Calculated properties

Ga7PAs4Sb2 (Imm2, No. 44) by r2SCAN meta-GGA → lattice constant a 4.080 Å, lattice constant b 4.080 Å, lattice constant c 40.41 Å
antifluorite Mg2C by r2SCAN meta-GGA → lattice constant a 5.415 Å
SrAl2Te4 (Cccm, No. 66) by HSE06 hybrid DFT → lattice constant a 6.737 Å, lattice constant b 11.82 Å, lattice constant c 11.85 Å
VP2O7 (P1, No. 1) by HSE06 hybrid DFT → lattice constant a 4.347 Å, lattice constant b 15.58 Å, lattice constant c 8.092 Å
ScAsTe (P4/nmm, No. 129), arsenic-site phosphorus, 1 out of 8 by r2SCAN meta-GGA → lattice constant a 3.887 Å, lattice constant c 8.835 Å, mean distance from the doped site to its 8 nearest neighbours 2.793 Å, change in volume per atom -0.519 %
Y2ZnO4 (C2/m, No. 12) by HSE06 hybrid DFT → lattice constant a 13.36 Å, lattice constant b 3.533 Å, lattice constant c 9.723 Å
PbO (P63mc) by r2SCAN+rVV10 → lattice constant a 3.982 Å, lattice constant c 12.19 Å
hexagonal C40 TiSi2 by r2SCAN meta-GGA → lattice constant a 4.707 Å, lattice constant c 6.557 Å [experiment: TiSi2 (P6422): a = 4.69, c = 6.49 Å (film, Bragg-Brentano X-ray diffraction)]
BaBiBS4 (P-1, No. 2), boron-site indium, 1 out of 6 by r2SCAN meta-GGA (remark: doubtful: two programs disagree under PBEsol) → lattice constant a 6.435 Å, lattice constant b 7.797 Å, lattice constant c 7.979 Å
In7NP6 (Cm, No. 8), phosphorus-site silicon (site 3 of 3), 1 out of 12 by r2SCAN meta-GGA → lattice constant a 7.076 Å, lattice constant b 28.88 Å, lattice constant c 4.049 Å, mean distance from the doped site to its 4 nearest neighbours 2.578 Å, change in volume per atom 0.562 %
cubic SnTe by DFT (PBEsol) → lattice constant a 6.292 Å [experiment: a = 6.313 Å (fcc, 298 K)]
CaN6 (Fddd), As substituting for N (2-fold site), 1 in 36 by HSE06 hybrid DFT → lattice constant a 6.004 Å, lattice constant b 11.14 Å, lattice constant c 11.52 Å, mean distance from the doped site to its 2 nearest neighbours 1.624 Å, change in volume per atom 2.319 %
Cd7S5Se2 (I-4m2, No. 119) by r2SCAN meta-GGA → lattice constant a 4.210 Å, lattice constant c 41.59 Å
ordered Zr0.5Ti0.5Te2 (P2/m, No. 10), titanium-site ruthenium, 1 out of 4 by r2SCAN+rVV10 → lattice constant a 6.719 Å, lattice constant b 3.853 Å, lattice constant c 6.611 Å, mean distance from the doped site to its 6 nearest neighbours 2.756 Å, change in volume per atom -1.998 %
PtTe2 (Pa-3, No. 205) by r2SCAN meta-GGA → lattice constant a 6.652 Å
Sc8C5 (C2/m, No. 12) by r2SCAN meta-GGA → lattice constant a 11.13 Å, lattice constant b 6.609 Å, lattice constant c 7.956 Å
cubic double perovskite Sr2AlNbO6, strontium-site zirconium, 1 out of 8 by HSE06 hybrid DFT → lattice constant a 7.776 Å, change in volume per atom 0.233 %
Ca2SnO4 (Pbam, No. 55), tin-site lead, 1 out of 4 by HSE06 hybrid DFT → lattice constant a 5.754 Å, lattice constant b 9.759 Å, lattice constant c 3.289 Å, mean distance from the doped site to its 6 nearest neighbours 2.184 Å, change in volume per atom 1.388 %
CuInHfO4 (Pmc21, No. 26) by r2SCAN meta-GGA → lattice constant a 3.228 Å, lattice constant b 10.02 Å, lattice constant c 5.483 Å
NbAu6Ni (P4/mmm) by r2SCAN meta-GGA → lattice constant a 4.089 Å, lattice constant c 8.031 Å, density 16.49 g/cm³, mean distance to the nearest neighbour 2.843 Å, mean distance from Ni to its 12 nearest neighbours 2.848 Å
CoTeI (C2/m) by r2SCAN+rVV10 → lattice constant a 14.21 Å, lattice constant b 3.743 Å, lattice constant c 6.639 Å, density 6.662 g/cm³, mean distance to the nearest neighbour 2.555 Å, β of the conventional cell 117.8 °
NbS (P3m1), Gd substituting for Nb, 1 in 18 by DFT (PBEsol) → lattice constant a 3.286 Å, lattice constant c 3.304 Å, mean distance from the doped site to its 6 nearest neighbours 2.592 Å, change in volume per atom 1.864 %
Ba2TiSnO6 (Pmm2), H substituting for O (site 2 of 5), 16.7% H by DFT (PBEsol) → lattice constant a 4.105 Å, lattice constant b 8.107 Å, lattice constant c 4.140 Å, mean distance from the doped site to its 2 nearest neighbours 2.060 Å, change in volume per atom 3.096 %
Ba2S (P4/nmm, No. 129) by r2SCAN meta-GGA → lattice constant a 4.554 Å, lattice constant c 12.81 Å